HSE06@PBE predicts that a sheet of GaSe has a calculated widest gap near the Fermi level of 2.573 eV and a calculated gap between filled and empty levels of 2.573 eV. r2SCAN predicts that alpha-Ca(110) (9.8 Å slab) has a work function of 2.87 eV. Experiment gives Ca (fcc, Fm-3m) a work function of 2.9 eV. PBEsol predicts that FeCoPd (I4mm) has a net moment of 1.58 μB per atom. r2SCAN gives monoclinic In2AlGaP4(010) (Cm) (10.1 Å slab) an ionization potential of 5.59 eV. PET-OMat-S (machine-learned potential) gives Eu on the Rb site (Eu_Rb) (next to 4 As, 4 Ca, 4 Rb and 2 Sb) in tetragonal Rb2Ca2AsSb (P4mm) (+1.5% (001) epitaxial strain, dopant fraction 1/8) a substitution energy of 0.47 eV. PET-MAD-S 1.6 (machine-learned potential) gives a neutral Cu antisite on the Sb site (Cu_Sb) in hexagonal SrCuSb (P63/mmc) (24-atom supercell, referenced to the pure elements) a defect formation energy of 3.18 eV. HSE06 predicts that a neutral Se vacancy (V_Se) (site 4 of 4) in monoclinic ordered CdSe0.8Te0.2 (Cm) (30 atoms/cell) has a calculated widest gap near the Fermi level of 0.853 eV and a calculated gap between filled and empty levels of 0.853 eV. In the lab, CdSe0.8Te0.2 (alloy, P63mc) shows a band gap of 1.56 eV (film, optical absorption). LDA gives a sheet of monoclinic In4TeSe2S (Pm) (number of layers: 1) (remark: doubtful) an electron affinity of 4.76 eV. PBEsol gives orthorhombic TaNbAsP(010) (Imm2) (6.8 Å slab) (remark: doubtful: it includes the strain energy of another functional's geometry) a surface energy of 2.68 J/m². PBE predicts that a (0001) film of MgSnO3 (~10 Å thick, outermost Mg replaced by Zn) has a calculated smallest direct gap of 2.491 eV. vdW-DF-cx gives monoclinic AgAl3(001) (C2/m) (5.0 Å slab) (remark: doubtful: it includes the strain energy of another functional's geometry) a surface energy of 1.02 J/m². PBE predicts that the (11-20) surface of CuPt-ordered Ga2AsSb (R3m) (8.3 Å film) has a calculated band gap of 0.87 eV. When bulk GaAs0.5Sb0.5 (alloy, F-43m) is measured, the band gap is 0.81 eV.